HSE gives stannite-type Cu₂ZnGeSe₄ a calculated smallest direct band-gap energy Eg,dir of 0.88 eV, a crystallographic density Dx of 5.45 g/cm^3 and an energy relative to competing phases of 7 meV/atom. Experimentally, it has a density of 5.52 g/cm³ (stannite, X-ray). Experimentally, Cu2ZnGeSe4 (I-4) has a band gap of 1.38 eV (powder, diffuse reflectance).
HSE gives SrBiSe2F [P4/nmm] a calculated smallest direct band-gap energy Eg,dir of 1.00 eV.